First-principles data

MnZn3S4 (Pm-3m) | LDA | calculated band-gap energy 0.0 eV
(10-10) delafossite copper indium oxide surface, 4.8 Å film | revPBE+D3(BJ) | calculated band-gap energy 0.0 eV
yttrium gallium aluminum nitride (YGa2AlN4) (Pm, No. 6) | HSE | calculated band-gap energy 2.6 eV
ordered In0.25Ga0.25Al0.5P0.75As0.25 (Pmm2, No. 25) | PBE+D4 | calculated band-gap energy 1.4 eV
monoclinic Li2ZrO3 (C2/c), (010) surface, 13.6 Å film | HSE06@PBE | calculated band-gap energy 4.8 eV; vs experiment: bulk Li2ZrO3 (C2/c): smallest direct gap 5.5 eV (powder, UV-vis diffuse reflectance)
FeGa (Pm-3m), (110) surface, 10.2 Å film | r²SCAN | calculated band-gap energy 0.0 eV
(110) L10 NiCu surface (P4/mmm, No. 123), 3.5 Å film | BLYP | calculated band-gap energy 0.0 eV
low quartz (silica), (0001) surface plane, 7.3 Å film | LDA | calculated band-gap energy 3.6 eV; vs experiment: bulk SiO2 (quartz, P3121): band gap 9.0 eV (approximate)
Ag2 Ge1 S3 (Cmc2_1, No. 36) | HSE06@PBE | calculated band-gap energy 1.6 eV; vs experiment: optical gap 2.04 eV (extrapolated as for an indirect gap, at an unstated temperature, by diffuse reflectance, on a polycrystalline sample)
ordered HfZrTa0.5Nb0.5N3 (C2, No. 5) | r²SCAN | calculated band-gap energy 0.0 eV
(0001) ilmenite-type MnNiO3 surface, 4.6 Å film | GGA-PBE (remark: not the ground state; doubtful) | calculated band-gap energy 0.0 eV; vs experiment: MnNiO3 (rhombohedral, R-3): band gap 2.2 eV (nanostructure, UV-visible absorption)
AlPb intermetallic (C2/m, No. 12), (100) surface plane, 5.3 Å film | GGA-PBE | calculated band-gap energy 0.0 eV